crystal & symmetry & case & method & remark & result & measured \\
\hline
BiZr2O2 (bismuth zirconium oxide) & I4/mmm & - & r2SCAN+rVV10 & - & density 8.72 g/cm³; energy above competing phases 56 meV/atom; cohesive energy 6.47 eV/atom; states at Fermi level 0.30 per eV per atom & - \\
intermetallic Ti6Al7 & R-3m & - & r2SCAN & - & shear modulus 97 GPa; Young's modulus 227 GPa & - \\
intermetallic MnIr5 & C2/m & elements: metals & r2SCAN & - & energy of the cheapest swap of two unlike atoms -0.11 eV & - \\
BaHfN2 (barium hafnium nitride) & P4/nmm & - & HSE06 & - & calculated least direct gap 2.32 eV & smallest direct gap = 2.18 eV (298 K, diffuse reflectance) \\
CsLu2CuSe4 (cesium lutetium copper selenide) & Cmcm & - & r2SCAN & - & volume 26 Å³/atom & - \\
strontium lutetium oxide & Cmcm & - & r2SCAN & - & volume 14 Å³/atom & - \\
CuZn2AlSe4 & I-42m & (102) surface & the study of adsorption in HSE06 (starting from r2SCAN's structures) & at this coverage & adsorption energy of H by HSE06 0.71 eV & - \\
Ag2S3 (silver sulfide) & Fdd2 & - & r2SCAN & - & density 4.39 g/cm³; energy above competing phases 85 meV/atom; cohesive energy 2.91 eV/atom & - \\
intermetallic TiPtZn2 & F-43m & (111) facet & r2SCAN & - & surface energy 1.7 J/m2 & - \\
Bi2 O5 S1 & P1 & spin polarisation off & HSE06 & - & volume 14 Å³/atom & - \\
Ag2CdGeTe4 & I-4 & neutral Cd vacancy & r2SCAN+rVV10 & - & change of the net moment by a vacancy 0.00 μB & - \\
manganese tris(metaphosphate) & Cc & - & r2SCAN+U & - & volume 12 Å³/atom & MnP3O9 (Pccn): volume = 12.66 Å³/atom (diffraction) \\